Simulation summary

Crystal & Symmetry & System & Functional & Remark & Result & expt. \\
\hline
Zn$_{3}$Cr & No. 139 & FM ordering & DFT-PBEsol & - & cell parameter a 3.812 angstrom; c 14.80 angstrom; crystallographic density D$_{x}$ 7.663 g/cm^3; average nearest-neighbor distance 2.614 angstrom & - \\
Cd$_{6}$S$_{4}$SeTe & No. 156 & - & DFT (LDA) & - & calculated band gap 0.00 eV & - \\
MnScCsI$_{6}$ & No. 149 & - & DD-r²SCANH & - & magnetic moment 0.56 μB per atom & - \\
1T-SiTe$_{2}$ & - & uniaxial strain ∥ [11-20]: -3% & HSE06+D3(BJ) & doubtful: the k-mesh, or the interpolation on it, may be too coarse & DOS near E$_{F}$ (about ±0.2 eV) 0.303 states/eV per atom; average v$_{F}$ 6.053 10⁵ m/s & - \\
MnFe8Ni3 & Pmmm & - & HSE03 & - & DOS near E$_{F}$ (about ±0.4 eV) 0.296 states/eV per atom; spin polarization near E$_{F}$ -16.17 %; maximum local spin moment 4.009 μB & - \\
LaZrN2 & R-3m & +2.25% biaxial strain in the (0001) plane & PET-MAD-S 1.6 (machine-learned potential) & - & strain energy 12.61 meV per atom; mean in-plane stress σ$_{∥}$ (positive = tensile) 6.028 GPa & - \\
bromoform (CHBr$_{3}$) & No. 173 & - & MACE-MPA-0+D3(BJ) (machine-learned potential) & - & average volume per atom 26.5 Å³/atom & - \\
CrTa$_{2}$Ba$_{3}$O$_{9}$ & No. 164 & uniaxial strain ∥ [0001]: +1% & hybrid DFT (HSE06) & - & magnetic moment 0.13 μB per atom & - \\
FeHf$_{2}$N & No. 194 & - & PET-OMat-S (machine-learned potential) & - & bulk modulus 151 GPa & - \\
HoCo3B2 & P6/mmm & - & DFT (LDA) & doubtful & DOS near E$_{F}$ (about ±0.2 eV) 2.580 states/eV per atom; spin polarization near E$_{F}$ -81.49 % & - \\
chalcopyrite MgSiP$_{2}$ & - & uniaxial strain ∥ [100]: +0.5% & hybrid DFT (HSE06) & - & calculated band gap 1.98 eV & unstrained MgSiP2 (chalcopyrite, I-42d): band gap = 2.34 eV (UV-vis-NIR transmittance) \\
AlCu$_{6}$Co & No. 123 & - & EAM (force field) & - & isotropic shear modulus μ (Hill approximation) 28.00 GPa; Hill-averaged Young's modulus 76.44 GPa; Voigt-Reuss-Hill Poisson ratio ν$_{VRH}$ 0.365; longitudinal acoustic velocity (polycrystalline average) 4.099 km/s; transverse sound velocity v$_{t}$ of the polycrystalline aggregate 1.891 km/s; θ$_{D}$ from elastic constants 274.1 K & - \\
AlGa$_{2}$N$_{2}$As & No. 156 & - & r²SCAN+SOC & - & DOS near E$_{F}$ (about ±0.2 eV) 0.130 states/eV per atom & - \\
HgGe$_{2}$SnSe$_{4}$ & No. 65 & with the lattice vectors of HgGe$_{2}$SnS$_{4}$ & DFT (r2SCAN) & - & average nearest-neighbor distance 2.764 angstrom; average Se-site bond length (6 nearest neighbors) 2.771 angstrom & - \\
Bi$_{4}$SiSe$_{8}$ & No. 216 & - & DFT (r2SCAN) & - & crystallographic density D$_{x}$ 6.203 g/cm^3; average nearest-neighbor distance 2.611 angstrom; cell parameter a 11.70 angstrom; average Bi-site bond length (9 nearest neighbors) 3.293 angstrom & - \\
RhCoCuF$_{6}$ & No. 149 & - & DFT (LDA) & - & magnetic moment 0.33 μB per atom & - \\
Cs2SH2Br4 & I4/mmm & - & DD-r²SCANH & - & calculated band gap 2.15 eV & - \\
Cu$_{5}$Ag$_{6}$Co & No. 71 & with the lattice vectors of CoPt$_{6}$Cu$_{5}$ & DFT-PBEsol & - & magnetic moment 0.12 μB per atom & - \\
Ca3ScNP2 & Immm & - & TASK & - & average electron effective mass 0.36 mₑ & - \\
AlCo$_{8}$ & No. 139 & AFM, alternating (001) planes & DFT-PBEsol & - & DOS near E$_{F}$ (about ±0.4 eV) 2.096 states/eV per atom; maximum local spin moment 0.000 μB; total energy with respect to the ferromagnetically initialised solution 130.3 meV per Co atom & - \\
2H-TaS$_{2}$ & No. 194 & uniaxial strain ∥ [1-100]: -1.2% & r²SCAN+D3(BJ) & - & cell parameter a 3.293 angstrom; c 12.11 angstrom; crystallographic density D$_{x}$ 7.098 g/cm^3; average nearest-neighbor distance 2.455 angstrom; shortest S–neighbor distance in the first coordination shell 2.455 angstrom; distance from sulfur to the furthest atom in its first coordination sphere 2.466 angstrom & unstrained TaS2 (2s, P63/mmc): a = 3.315, c = 12.1 Å; unstrained TaS2 (hexagonal, P63/mmc): density = 6.86 g/cm³ \\
Bi$_{2}$SnHf$_{6}$ & No. 189 & uniaxial strain ∥ [0001]: +3% & HISS & - & calculated band gap 0.00 eV & - \\
Mn2FePdNi2 & P3m1 & - & PET-OMat-S (machine-learned potential) & - & formation energy per atom 0.03 eV/atom & - \\
Cu$_{3}$W & No. 123 & - & DFT (r2SCAN) & - & formation energy per atom 0.21 eV/atom & - \\
orthorhombic Bi$_{2}$S$_{3}$ & - & under biaxial strain of -1.5% in the (100) plane & rev-vdW-DF2 & - & hole effective mass (harmonic mean over directions) 2.382 mₑ; strain energy 3.253 meV per atom; mean in-plane stress σ$_{∥}$ (positive = tensile) -1.363 GPa & - \\
CoZr$_{2}$As$_{2}$ & No. 194 & - & DFT-PBEsol & - & DOS near E$_{F}$ (about ±0.2 eV) 0.517 states/eV per atom; maximum local spin moment 0.485 μB & - \\
W$_{3}$HfN$_{2}$ & No. 99 & - & DFT-PBEsol & - & lowest q = 0 optical phonon frequency ν$_{opt}$ (minus sign if imaginary) 109.1 cm^-1 & - \\
BiAgCuF$_{8}$ & No. 8 & uniaxial strain ∥ [100]: -0.75% & hybrid DFT (HSE06) & - & magnetic moment 0.09 μB per atom & - \\
GaScSi$_{2}$ & No. 164 & - & DFT (r2SCAN) & - & formation energy per atom -0.31 eV/atom & - \\
InPd$_{3}$Mg$_{4}$ & No. 123 & - & optB88-vdW & - & DOS near E$_{F}$ (about ±0.2 eV) 0.323 states/eV per atom & - \\
TeSeO$_{4}$ & No. 46 & (100) biaxial strain, ε$_{∥}$ = -4.5%, ε$_{⊥}$ = 0 & DFT (r2SCAN) & - & hole effective mass (harmonic mean over directions) 1.337 mₑ; strain energy 18.71 meV per atom; mean in-plane stress σ$_{∥}$ (positive = tensile) -4.452 GPa & - \\
Nb$_{2}$SrO$_{5}$ & No. 65 & - & PBEsol+DMFT & - & calculated band gap 0.00 eV & - \\